Simulation summary

1. monoclinic K₁₂Fe₂₄O₄₁ (space group P2/m): r2SCAN+U formation energy per atom -1.71 eV per atom
2. monoclinic NaSbS₂ (space group C2/c): DFT-r2SCAN crystal density 3.56 g/cm³, formation energy ΔEcp relative to the most competing phases -55 meV atom⁻¹, cohesive energy of the solid 3.19 eV per atom; vs experiment: NaSbS2 (β, NaCl type, high-temperature modification, Fm-3m): density 3.54 g/cm³ (directly measured, not X-ray density)
3. monoclinic NbVO₃(OH) (space group Cc): r2SCAN+rVV10 crystal density 5.00 g/cm³, cohesive energy of the solid 6.05 eV per atom
4. hexagonal Ba₂Zn₂GaGe (space group P6̄m2): DFT-r2SCAN magnetization M 0.05 Bohr magnetons per atom
5. orthorhombic AcNi₂Al₅ (space group Immm): DFT-r2SCAN crystal density 5.64 g/cm³, formation energy ΔEcp relative to the most competing phases -43 meV atom⁻¹, cohesive energy of the solid 4.45 eV per atom, Fermi-level density of states 0.30 per eV per atom
6. Rb2SiBr6 (space group Fm-3m): DFT-HSE06 computed band gap 2.50 eV
7. orthorhombic Ti₃Pt₄Sb₄ (space group Amm2): DFT-HSE06 computed band gap 1.05 eV
8. orthorhombic Na₂CrO₄ (space group Cmcm): r2SCAN+U crystal density 2.84 g/cm³; vs experiment: density 2.723 g/cm³ (given as specific gravity)
9. Gd3CoAl3Ge2 (space group P-62m): DFT-r2SCAN formation energy per atom -0.72 eV per atom
10. rucklidgeite (PbBi₂Te₄) (space group R3̄m): rev-vdW-DF2 formation energy per atom -0.28 eV per atom; vs experiment: formation enthalpy -150 kJ/mol, or -0.222 eV/atom
11. rhombohedral Cs₃Ag₃BiAs (space group R3m): r2SCAN+rVV10 crystal density 5.97 g/cm³, cohesive energy of the solid 2.56 eV per atom
12. EuMgGa (space group Pnma): DFT-PBE crystal density 5.34 g/cm³, formation energy ΔEcp relative to the most competing phases 12 meV atom⁻¹, cohesive energy of the solid 2.40 eV per atom, Fermi-level density of states 1.09 per eV per atom
13. w-BN (space group P6₃mc): DFT-r2SCAN formation energy per atom -1.30 eV per atom; vs experiment: formation enthalpy -263.2 kJ/mol, or -1.364 eV/atom (powder, 298.15 K, fluorine bomb calorimetry)
14. monoclinic AgF₂ (space group C2/c): DFT-r2SCAN maximum local magnetic moment 0.36 μ_B, magnetic polarization J 0.00 T, energy of the lowest non-ferromagnetic order relative to the ferromagnetic state -36 meV per magnetic atom; vs experiment: AgF2 (orthorhombic, Pbca): ordered moment 0.66 μB (for Ag, 4.2 K)
15. monoclinic Ba₂CoO₃ (space group C2/c): r2SCAN+U magnetization M 0.00 Bohr magnetons per atom
16. orthorhombic Cs₂CoS₂ (space group Ibam): DFT-r2SCAN crystal density 4.07 g/cm³, formation energy ΔEcp relative to the most competing phases -52 meV atom⁻¹, cohesive energy of the solid 3.45 eV per atom